Simulation summary

trigonal NbZr2CN2 (space group P3m1, #156) | GGA-PBEsol (remark: without LO-TO splitting) | highest Γ-point phonon frequency 614 1/cm
zinc selenide (ZnSe) | PET-OMat-S+D3(BJ) (machine-learned potential) (remark: without LO-TO splitting) | highest Γ-point phonon frequency 209 1/cm [measured: highest zone-centre phonon 205 cm⁻¹ (zinc blende, powder, 300 K, Raman scattering)]
rutile germanium dioxide, ε_biax = -3.6% in the (001) plane, all other strains zero | GGA-PBE (remark: without LO-TO splitting) | highest Γ-point phonon frequency 854 1/cm [measured: unstrained GeO2 (rutile, P42/mnm): highest zone-centre phonon 870 cm⁻¹ (single crystal, B2g, Raman)]
tetragonal Hf2MoC2N (space group I4mm, #107) | GGA-PBEsol (remark: without LO-TO splitting) | highest Γ-point phonon frequency 668 1/cm
B32 NaIn | r²SCAN (remark: without LO-TO splitting) | highest Γ-point phonon frequency 176 1/cm
rhombohedral HfTaC (space group R3m, #160) | GGA-PBEsol (remark: without LO-TO splitting) | highest Γ-point phonon frequency 659 1/cm
rhombohedral ScGaN2 (space group R-3m, #166) | GGA-PBEsol (remark: without LO-TO splitting) | highest Γ-point phonon frequency 638 1/cm
tetragonal RuCoAl2 (space group P4/mmm, #123) | GGA-PBEsol (remark: without LO-TO splitting) | highest Γ-point phonon frequency 387 1/cm
tetragonal TiSiSe (space group P4/nmm, #129) | DFT-LDA (remark: without LO-TO splitting) | highest Γ-point phonon frequency 409 1/cm
cubic spinel zinc gallate | GGA-PBEsol (remark: without LO-TO splitting) | highest Γ-point phonon frequency 682 1/cm [measured: highest zone-centre phonon 714 cm⁻¹ (Raman)]
tetragonal Ga3P2Sb (space group I-4m2, #119) | GGA-PBEsol (remark: without LO-TO splitting) | highest Γ-point phonon frequency 343 1/cm [measured: Ga3P2Sb (alloy, F-43m): highest zone-centre phonon 335 cm⁻¹ (film, Raman scattering)]
Li2CuSb (space group F-43m), +2% uniaxial strain along [111] | GGA-PBEsol (remark: without LO-TO splitting) | highest Γ-point phonon frequency 366 1/cm